First-principles data

According to DFT-PBEsol, tetragonal CaGaN (P4/nmm, no. 129) has a volume of 15.6 Å³/atom. Experiment gives it a volume of 16.05 Å³/atom (diffraction). According to DFT-PBEsol, monoclinic NaBiO2 (C2/c, no. 15) has a lowest optical phonon at the zone centre (negative if imaginary) of 74.62 cm⁻¹, a mean lattice thermal conductivity at 300 K of 2.049 W/(m K) and a mean lattice thermal conductivity at 300 K with a single isotope of each element of 2.050 W/(m K). At the sX-LDA level, CuAl2-type CuIn2 shows a density of states within about 0.2 eV of the Fermi level of 0.278 states/eV per atom. According to DFT-HSE06, hexagonal cadmium telluride has a computed band gap of 1.56 eV. When CdTe (wurtzite, P63mc) is measured, the band gap is 1.53 eV (nanostructure, micro-photoluminescence). At the DFT-HSE06 level, chalcopyrite AgAlS2 (I-42d) (at 0.5 GPa) shows a computed smallest direct gap of 2.871 eV. When AgAlS2 (chalcopyrite, I-42d) at ambient pressure is measured, the band gap is 3.13 eV. At the PET-OMat-S (machine-learned potential) level, HfTa2N (P4/nmm) shows an energy of formation of -0.87 eV/atom. At the DFT-PBEsol level, tetragonal Be2CuAlTe4 (I-42m, no. 121) (at 1.5 GPa) shows a static permittivity of 10.0. At the DFT-HSE06 level, CsBr3 (P-1) shows a computed smallest direct gap of 2.918 eV. At the DFT-PBEsol level, tetragonal HfPt2Au (I4/mmm, no. 139) (+0.5% biaxial strain in the (001) plane) shows a computed band gap of 0.00 eV. At the r2SCAN+D3(BJ) level, HfPt3S8 (P-3m1) (+1.5% biaxial strain in the (0001) plane) shows a volume of 19.7 Å³/atom. At the HSEsol level, bcc barium (+3% biaxial strain in the (001) plane) shows a volume of 64.6 Å³/atom. In experiments on unstrained Ba (Im-3m), the volume is 62.50 Å³/atom (5 K, diffraction). According to PBEsol+SOC, orthorhombic LaYSn2 (Amm2, no. 38) has a density of states within about 0.2 eV of the Fermi level of 0.714 states/eV per atom and a mean Fermi velocity of 3.485 10⁵ m/s.